Simulation summary

WC run on In2CoNiSb2, thin (11-20)-oriented layer, t_film ≈ 9 Å, surface ∥ parent {110}_cubic, outermost Co → Au finished: density of states within about 0.2 eV of the Fermi level = 0.360 states/eV per atom
PBEsol run on Nb2ZnAl3(10-10) slab (P63/mmc), 13.3 Å thick film finished: density of states within about 0.2 eV of the Fermi level = 0.531 states/eV per atom
GLLB-SC run on SnO (Pca21) finished: electron effective mass = 0.50 m_e
r²SCAN+rVV10 run on MnNiN2 (I-42d), Fe-on-Ni substitution, 1 of 8 replaced finished: substitution energy = -0.38 eV
PBEsol+SOC run on hexagonal iron germanide (P6/mmm) finished: density of states within about 0.2 eV of the Fermi level = 0.806 states/eV per atom, largest spin moment on one atom = 1.345 μB, largest orbital moment on one atom, in size = 0.044 μB [measured: ordered moment = 1.5 μB (B35-type hexagonal kagome (CoSn type), single crystal, for Fe, neutron scattering)]
PBEsol+DMFT run on MnSe (P63mc), (10-10) surface, 14.3 Å film (remark: not the ground state) finished: theoretical band gap = 2.46 eV [measured: MnSe (P63mc): band gap = 3.5 eV (nanostructure, optical gap)]
LDA run on Sc5Si2Te (Fmmm), neutral Si-on-Te antisite, 32-site supercell finished: density of states within about 0.4 eV of the Fermi level = 1.250 states/eV per atom
HSE06 run on RbH3O2 (Cmc21), Na-on-Rb substitution, 1 of 6 replaced finished: substitution energy = 0.37 eV
PBEsol run on Pt2Te(0001) slab (P63/mmc), 4.3 Å thick film finished: surface energy = 2.19 J/m2
HSE06 run on Co3Si(110) slab (Cmcm), 14.2 Å thick film (remark: doubtful: the cells may be in different spin or electronic states, so their differences needn't come from the stated change) finished: density of states within about 0.2 eV of the Fermi level = 0.192 states/eV per atom, spin polarisation near the Fermi level = 36.71 %, largest spin moment on one atom = 2.120 μB
PBEsol run on TiHfNbC3(110) slab (I4mm), 8.9 Å thick film finished: density of states within about 0.2 eV of the Fermi level = 0.234 states/eV per atom
r2SCAN run on Hf5CuPb3 (P63/mcm) finished: density of states within about 0.4 eV of the Fermi level = 0.680 states/eV per atom
HSE06+D3(BJ) run on In3SbTe6 (P21/m), Se-on-Te substitution (site 1 of 6), 1 of 24 replaced finished: theoretical widest gap near the Fermi level = 0.395 eV, theoretical gap between filled and empty levels = 0.395 eV
r2SCAN run on HfZr5FeAs2 (Amm2) finished: bulk modulus = 128 GPa
PBEsol run on AuZn5 (P-62m) finished: density of states within about 0.2 eV of the Fermi level = 0.167 states/eV per atom
r²SCAN+rVV10 run on Sc3Pd2In3 (P-62m), Zn-on-In substitution, 1 of 9 replaced (remark: doubtful: it includes the strain energy of another functional's geometry) finished: substitution energy = 0.55 eV